First-principles data

palladium monosilicide (001) (P2₁3) (9.8 Å thick layer) was studied in DFT-PBEsol, where its work function equals 4.7 eV.

Neutral Cd_Sn in stannite copper cadmium tin selenide (I-42m) (vs. pure elements, 32 atoms/cell) was studied in PBEsol+D3(BJ) (remark: doubtful: it includes the strain energy of another functional's geometry), where its formation energy equals 0.7 eV.

IrCo (11-20) (R-3m) (8.0 Å thick layer) was studied in DFT-PBE (remark: not the ground state), where its density of states within about 0.2 eV of the Fermi level equals 1.476 states/eV per atom, its spin polarisation near the Fermi level equals -15.99 % and its largest spin moment on one atom equals 1.802 μB.

Within DFT-PBE, TaWMoAs₂P (Cm) is found to have a volume of 16 Å³ per atom.

Neutral V_Sb (next to 3 Al and 1 In) in In₂AlSb₃ (P3m1) (periodic cell with 24 atoms) was studied in PBE+D3(BJ), where its computed gap between filled and empty levels equals 0.000 eV.

Within DFT-HSE06, MgZn₂Te₃ (P-4m2) is found to have a computed widest gap near the Fermi level of 2.441 eV and a computed gap between filled and empty levels of 2.441 eV.

Experimentally, Cu (Fm-3m) has a mean surface energy of 1.65 J/m². copper (001) (Fm-3m) (16.3 Å thick layer) was studied in DFT-PBE, where its surface energy equals 1.4 J/m².

Within r2SCAN+D3(BJ), a freestanding sheet of SnPt₂S₂Se₄ (C2) (2L) is found to have an ionization potential of 6.0 eV.

Ge_Ga (site 2 of 2) in GaAlN₂ (P3m1) (1 out of 8) was studied in MACE-MPA-0 (machine-learned potential), where its substitution energy equals 1.1 eV.

Within DFT (LDA), the (111) surface of AuCu3-type YIn3 (Pm-3m) (5.4 Å film) (remark: doubtful: it includes the strain energy of another functional's geometry) is found to have a surface energy of 1.0 J/m².

Ge_In in InAlO₃ (R32) (1 out of 8) was studied in DFT-PBEsol, where its lattice constant a equals 5.171 Å, its lattice constant c equals 13.63 Å, its mean distance from the doped site to its 6 nearest neighbours equals 1.975 Å and its change in volume per atom equals -0.670 %.

Within DFT-PBE, neutral V_Si (site 3 of 3) in MoSi₃C₄ (P3m1) (vs. pure elements, 32 atoms/cell) (remark: doubtful: it includes the strain energy of another functional's geometry) is found to have a formation energy of 5.4 eV.

Neutral V_Nb in HfNbCN (R3m) (periodic cell with 28 atoms) was studied in DFT-PBEsol, where its density of states within about 0.4 eV of the Fermi level equals 0.254 states/eV per atom.

Ta₂TiC₃ (010) (Immm) (8.9 Å thick layer) was studied in PET-OMAD-S (machine-learned potential), where its surface energy equals 1.8 J/m².

Lu_La in LaY₃Se₄ (Pm-3m) (1 out of 4) was studied in DFT-r2SCAN, where its substitution energy equals 0.4 eV.

HfV2TiO8 (Pmmm) was studied in DFT-PBE (remark: doubtful), where its density of states within about 0.4 eV of the Fermi level equals 0.408 states/eV per atom and its spin polarisation near the Fermi level equals 96.32 %.

Within PBE+D3(BJ), a freestanding sheet of HfSSe (P2/m) (1 monolayer) is found to have a cleavage energy of 0.4 J/m².

Within PET-MAD-S 1.6 (machine-learned potential), the (100) surface of TaIrSi2 (Pmn21) (10.3 Å film) is found to have a surface energy of 1.5 J/m².

BaPtSi₃ (100) (I4mm) (4.4 Å thick layer) was studied in DFT-r2SCAN (remark: doubtful), where its density of states within about 0.2 eV of the Fermi level equals 0.504 states/eV per atom.

Within PET-OMat-S (machine-learned potential), the (101) surface of CaCo2Ge2 (I4/mmm) (3.7 Å film) is found to have a surface energy of 1.3 J/m².

In experiments on Na3SbS4 (P-421c), the volume is 23.39 Å³/atom (diffraction). tetragonal Na3SbS4 (P-421c) was studied in DFT-PBE, where its volume equals 24 Å³ per atom.

Ba₂Ti₂S₅O (I4/mmm) was studied in DFT-PBEsol, where its volume equals 20 Å³ per atom.

Within PBE+rVV10L, neutral V_N in GaAl₃N₄ (P-43m) (vs. pure elements, 32 atoms/cell) (remark: doubtful: it includes the strain energy of another functional's geometry) is found to have a formation energy of 5.2 eV.

Within revPBE, Ni₂GeSi (Pmc2₁) is found to have a density of states within about 0.2 eV of the Fermi level of 0.304 states/eV per atom.

Sr substituting for K in KNaSe (F-43m) (12.5% Sr) was studied in DFT-PBE, where its lattice constant a equals 7.387 Å, its mean distance from the doped site to its 4 nearest neighbours equals 3.035 Å and its change in volume per atom equals 1.445 %.

gadolinium(III) nitride (110) (Fm-3m) (7.0 Å thick layer) was studied in DFT-PBEsol, where its surface energy equals 1.9 J/m².

TaRuN (P4/nmm) was studied in PET-MAD-S 1.6 (machine-learned potential) (remark: without LO-TO splitting), where its highest zone-center phonon frequency equals 670 cm⁻¹.

Within DFT-PBE, CaCo₂As₂ (101) (I4/mmm) (11.2 Å thick layer) is found to have a work function of 4.5 eV.

A neutral Bi-on-Sb antisite in a sheet of SnBiSbTe4 (28-atom cell, from the pure elements) was studied in MACE-MPA-0 (machine-learned potential), where its formation energy equals -0.3 eV.

Within DFT-PBEsol, Cd_Li in NaLiTa₂O₆ (R3) (1 out of 4) is found to have a computed widest gap near the Fermi level of 3.027 eV and a computed gap between filled and empty levels of 0.000 eV.

A thin (110)-oriented layer of PtNiZn₂ (approximately 9 Å in thickness, {101}-oriented with respect to the parent tetragonal axes) was studied in DFT-PBEsol, where its computed band gap equals 0.0 eV.

Neutral V_F (site 4 of 4) in Mg₃CdF₈ (P2/m) (vs. pure elements, 24 atoms/cell) was studied in PBE+D3(BJ), where its formation energy equals 6.4 eV.